First-principles data

Within DFT-HSE06, triclinic K6CaPbSc4S12 in P-1 is found to have a formation energy per atom of -1.67 eV atom⁻¹.
Within HSE06+D3, monoclinic Ag2RhSiSe5 in C2/m is found to have an average volume per atom of 21.9 Å³ per atom.
cubic CoNi7 in Im-3m was studied in DFT-r2SCAN, where its mass density equals 9.16 g/cm^3, its energy above the convex hull of competing phases equals 102 meV/atom, its atomization energy per atom equals 4.57 eV atom⁻¹ and its DOS(EF) equals 0.99 per eV per atom.
Within r2SCAN+rVV10, orthorhombic CoBr2(610) in Pnma is found to have a surface energy per unit area of 0.36 J m-2.
Within DFT-r2SCAN, cubic K8Ru4Nb3SbO24 in Pm-3m is found to have a largest atom-resolved magnetic moment of 1.42 μ_B, a volume magnetization μ0M of 0.00 T and an energy of the lowest non-ferromagnetic order relative to the ferromagnetic state of -132 meV per magnetic atom.
cubic CrN (treated as non-magnetic) was studied in DFT-r2SCAN, where its average volume per atom equals 8.2 Å³ per atom. As measured, CrN (Fm-3m) has a volume of 8.92 Å³/atom (diffraction).
hexagonal BeCN2 in P63cm was studied in derived from r2SCAN and from AFQMC on cohesion (with the RPA's size correction), where its AFQMC cohesive energy per unit volume equals 0.712 eV/Å³.
Within DFT-r2SCAN, monoclinic BeB2O4 in Pc is found to have a G of 167 GPa and a Young's modulus of elasticity of 396 GPa.
orthorhombic CaCo2AlSi2 in Pmm2 was studied in derived from the RPA on the volume (on r2SCAN's orbitals), where its density calculated in the random-phase approximation equals 4.32 g/cm^3.
monoclinic MnGeTeO6 in P21 was studied in r2SCAN+U+rVV10, where its calculated minimum direct energy gap equals 0.11 eV.
Within DFT-HSE06, NiIn2Te4 in R-3m is found to have a calculated band-gap energy of 1.20 eV.
CuSn2O3 in P21/c was studied in r2SCAN+rVV10, where its average volume per atom equals 14.1 Å³ per atom.
In3Al2N5 in Pna21 was studied in DFT-r2SCAN, where its net magnetization equals 0.00 μ_B/atom.
orthorhombic Mn8Si in Cmcm was studied in DFT-r2SCAN (remark: the magnetic order is undecided), where its largest atom-resolved magnetic moment equals 3.67 μ_B, its volume magnetization μ0M equals 0.00 T and its abs((N_↑ − N_↓)/(N_↑ + N_↓)) at EF equals 0.00 %.
TbSn3Bi5 in P4/nmm was studied in r2SCAN+rVV10, where its mass density equals 9.01 g/cm^3, its energy above the convex hull of competing phases equals 83 meV/atom and its DOS(EF) equals 0.35 per eV per atom.
Within DFT-r2SCAN, orthorhombic VMnB2 in Amm2 is found to have a mass density of 6.02 g/cm^3, an energy above the convex hull of competing phases of 49 meV/atom, an atomization energy per atom of 5.71 eV atom⁻¹ and a DOS(EF) of 0.31 per eV per atom.
hexagonal ZrTaN3 in P6/mmm was studied in DFT-r2SCAN, where its calculated band-gap energy equals 0.00 eV.
rhombohedral SrThN2 in R-3m was studied in DFT-HSE06, where its calculated band-gap energy equals 1.90 eV.
Within r2SCAN+U, MnSO3 in R-3 is found to have an average volume per atom of 12.9 Å³ per atom. Measurements on it find a volume of 12.82 Å³/atom (diffraction).
tetragonal MgIn2Te4 in I-4 was studied in r2SCAN+rVV10, where its average volume per atom equals 35.2 Å³ per atom.
tetragonal MnNb2O3 in P4/mmm was studied in SCAN, where its average volume per atom equals 11.8 Å³ per atom.
Within DFT-r2SCAN, tetragonal Th4Pt4CdBi in P4/m is found to have a K0 of 119 GPa.
Cr6C in P4/mmm was studied in DFT-r2SCAN, where its mass density equals 6.55 g/cm^3, its energy above the convex hull of competing phases equals 88 meV/atom, its atomization energy per atom equals 3.99 eV atom⁻¹ and its DOS(EF) equals 0.20 per eV per atom.
Within DFT-r2SCAN, orthorhombic Co2Ni4Si3 in Amm2 is found to have a G of 90.1 GPa and a Young's modulus of elasticity of 238 GPa.
The (0001) surface of ilmenite-type TiSnO3 in R-3 was studied in DFT-r2SCAN, where its valence band maximum below the vacuum level equals 5.11 eV.
Within DFT-r2SCAN, palmierite-type Ba3V2O8(0001) is found to have a valence band maximum below the vacuum level of 4.71 eV.
tetragonal Co4Ni4Pd in I4/mmm (double counting: fixed, bands: r2scan, kelvin: 300) was studied in r2SCAN+DMFT at 300 K with a fixed double counting, where its proportion of states on the magnetic ions at the poorer edge of the DMFT band gap, defined as 0 if the gap is absent or set by a broad band equals 0.00 %.
Within DFT-r2SCAN, cubic Ni3Al3Ge4 in Im-3m is found to have an average volume per atom of 14.7 Å³ per atom.
Within DFT-r2SCAN, the (115) surface of Ni4PtCu in Amm2 is found to have a surface energy per unit area of 2.09 J m-2.
hexagonal SrFeSi in P-6m2 was studied in DFT-r2SCAN, where its mass density equals 4.00 g/cm^3, its energy above the convex hull of competing phases equals 224 meV/atom and its atomization energy per atom equals 3.86 eV atom⁻¹.
tetragonal KBaRuF6 in I-4 was studied in DFT-r2SCAN, where its average volume per atom equals 15.5 Å³ per atom.
ZrTi2Mo2N5 in C2/m was studied in DFT-r2SCAN, where its net magnetization equals 0.00 μ_B/atom.